First-principles data

compound	space group	case	theory	remark	ω<sub>max</sub>(Γ) [cm-1]	lab value
tetragonal Fr<sub>2</sub>NaGaCl<sub>5</sub>F	I4mm	+1.8% shear deformation between [110] and [001]	r2SCAN meta-GGA	without LO-TO splitting	451	-
monoclinic BiNbO<sub>4</sub>	P2/c	in the unit cell of InNbO<sub>4</sub>	HSE06 hybrid DFT	without LO-TO splitting	829	unstrained BiNbO4 (Pnna): highest zone-centre phonon = 894 cm⁻¹ (powder, Raman scattering at room temperature)